Computed values

We ran vdW-DF3-opt2 on filled skutterudite LaRu4Sb12 and found that its lattice constant a is 9.343 Å. When it is measured, a = 9.273 Å. We ran LAK on corundum-type Rh2O3 and found that its lattice constant a is 5.219 Å and its lattice constant c is 14.057 Å. In experiments on Rh2O3 (R-3c), a = 5.11, c = 13.82 Å (corundum type). When spinel MgCr2O4 is calculated with GGA-PBEsol, the energy of formation is -2.3 eV/atom. As measured, MgCr2O4 (Fd-3m) has a formation enthalpy of -426.3 kcal/mol (298 K). When Li2MoO4 (R-3) is calculated with revPBE+D3, the electronic permittivity is 2.86. When KY(TeO3)2 (Pnma, no. 62) is calculated with SCAN, the volume is 17 Å³/atom. Experimentally, it has a volume of 17.39 Å³/atom (298 K, diffraction). When SnGeS3 (P21/c, no. 14) (geometry from r2SCAN plus rVV10 nonlocal correlation) is calculated with mBJ, the calculated band gap is 1.9 eV. Experimentally, it has a band gap of 2.23 eV. We ran r²SCAN+D4 on CsCl-type TiFe and found that its longitudinal speed of sound is 7.33 km/s, its transverse speed of sound is 4.16 km/s and its Debye temperature is 588 K. Experimentally, it has a Debye temperature of 529 K (CsCl type, Mossbauer lattice temperature from 78-295 K slope, bare Fe atom mass assumed, 57Fe Mossbauer recoil-free fraction). We ran HSE06 hybrid DFT on half-Heusler GdPdBi and found that its calculated band gap is 0.3 eV. When it is measured, the band gap is 0.07 eV (polycrystal, thermal activation of resistivity above room temperature).